First-principles data

HSE06 hybrid DFT run on AlNa2H5 (space group P4/mmm) finished: a = 5.352 angstrom, length of lattice vector c = 3.394 angstrom, ρ = 1.332 g/cm^3, ⟨dNN⟩ = 1.927 angstrom, shortest H–neighbor distance in the first coordination shell = 1.697 angstrom, maximum distance from H to its first-shell neighbors = 1.733 angstrom
r2SCAN meta-GGA run on YHf4Co5 (space group P4/mmm) finished: a = 3.144 angstrom, length of lattice vector c = 16.10 angstrom, ρ = 11.45 g/cm^3, ⟨dNN⟩ = 2.673 angstrom
GGA-PBEsol run on Co5Zr (space group F-43m), uniaxial strain ε = -3.6% along [111] finished: a = 6.593 angstrom, ρ = 8.958 g/cm^3, ⟨dNN⟩ = 2.413 angstrom, shortest Zr–neighbor distance in the first coordination shell = 2.698 angstrom, maximum distance from Zr to its first-shell neighbors = 2.877 angstrom, ⟨ε⊥⟩ = 1.178 %
GGA-PBEsol run on Ag2CoLa4 (space group C2/m), at 8 GPa finished: a = 11.06 angstrom, b lattice parameter = 4.920 angstrom, length of lattice vector c = 6.216 angstrom, ρ = 8.773 g/cm^3, ⟨dNN⟩ = 2.628 angstrom, shortest Co–neighbor distance in the first coordination shell = 2.521 angstrom
r2SCAN meta-GGA run on LaB4C4 (space group P-6m2) finished: a = 5.396 angstrom, length of lattice vector c = 4.642 angstrom, ρ = 3.266 g/cm^3, ⟨dNN⟩ = 1.687 angstrom, shortest C–neighbor distance in the first coordination shell = 1.533 angstrom, maximum distance from C to its first-shell neighbors = 1.567 angstrom
r2SCAN meta-GGA run on Ti2CN (space group C2/m) finished: a = 10.05 angstrom, b lattice parameter = 3.029 angstrom, length of lattice vector c = 5.251 angstrom, ρ = 5.142 g/cm^3, ⟨dNN⟩ = 2.131 angstrom, lattice angle β of the conventional cell = 100.1 deg
r2SCAN+D3(BJ) run on Nb3TeI7 (space group P3m1) finished: a = 7.667 angstrom, length of lattice vector c = 6.947 angstrom, ρ = 6.079 g/cm^3, ⟨dNN⟩ = 2.808 angstrom
r2SCAN meta-GGA run on BiTeSe3 (space group P21/m), at 1 GPa finished: a = 6.873 angstrom, b lattice parameter = 4.340 angstrom, length of lattice vector c = 10.52 angstrom, ρ = 6.149 g/cm^3, ⟨dNN⟩ = 2.726 angstrom, shortest Se–neighbor distance in the first coordination shell = 2.469 angstrom
r2SCAN meta-GGA run on Sr2Si3 (space group Cmcm), +2.4% biaxial strain in the (001) plane finished: a = 4.889 angstrom, b lattice parameter = 26.30 angstrom, length of lattice vector c = 3.964 angstrom, ρ = 3.381 g/cm^3, ⟨dNN⟩ = 2.765 angstrom, shortest Si–neighbor distance in the first coordination shell = 2.363 angstrom; vs experiment: unstrained Sr2Si3 (phase not stated): density = 3.197 g/cm³ (X-ray)
r2SCAN meta-GGA run on RuHf11 (space group Immm), (010)-plane biaxial strain: -1.2% finished: a = 4.719 angstrom, b lattice parameter = 7.525 angstrom, length of lattice vector c = 14.28 angstrom, ρ = 13.52 g/cm^3, ⟨dNN⟩ = 2.855 angstrom, shortest Ru–neighbor distance in the first coordination shell = 2.683 angstrom
r2SCAN+D3(BJ) run on C8H8OS2 (space group P-1), (001)-plane biaxial strain: +1.5% finished: a = 6.846 angstrom, b lattice parameter = 7.948 angstrom, length of lattice vector c = 8.048 angstrom, ρ = 1.539 g/cm^3, ⟨dNN⟩ = 1.213 angstrom, shortest C–neighbor distance in the first coordination shell = 1.088 angstrom
GGA-PBEsol run on χ-Co3W finished: a = 5.046 angstrom, length of lattice vector c = 4.045 angstrom, ρ = 13.43 g/cm^3, ⟨dNN⟩ = 2.466 angstrom, shortest Co–neighbor distance in the first coordination shell = 2.449 angstrom, maximum distance from Co to its first-shell neighbors = 2.597 angstrom; vs experiment: a = 5.12, c = 4.116 Å (quoted from experiment)
r2SCAN+rVV10 run on CSe2 (space group Pa-3), at 6 GPa finished: a = 6.404 angstrom, ρ = 4.298 g/cm^3, ⟨dNN⟩ = 1.685 angstrom, shortest C–neighbor distance in the first coordination shell = 1.685 angstrom, maximum distance from C to its first-shell neighbors = 1.685 angstrom, relative volume variation = -25.43 %
r2SCAN+D3(BJ) run on Ti2WS2Se4 (space group P3m1), (0001)-plane biaxial strain: -3% finished: a = 3.254 angstrom, length of lattice vector c = 19.72 angstrom, ρ = 6.057 g/cm^3, ⟨dNN⟩ = 2.479 angstrom, shortest W–neighbor distance in the first coordination shell = 2.424 angstrom, maximum distance from W to its first-shell neighbors = 2.425 angstrom
r2SCAN meta-GGA run on Ni3InSnS2 (space group R-3m), +0.75% biaxial strain in the (0001) plane finished: a = 5.438 angstrom, length of lattice vector c = 13.27 angstrom, ρ = 6.945 g/cm^3, ⟨dNN⟩ = 2.323 angstrom, shortest In–neighbor distance in the first coordination shell = 2.712 angstrom, maximum distance from In to its first-shell neighbors = 2.712 angstrom
r2SCAN meta-GGA run on PdSrSi2 (space group Cmcm) finished: a = 4.426 angstrom, b lattice parameter = 17.69 angstrom, length of lattice vector c = 4.109 angstrom, ρ = 5.165 g/cm^3, ⟨dNN⟩ = 2.640 angstrom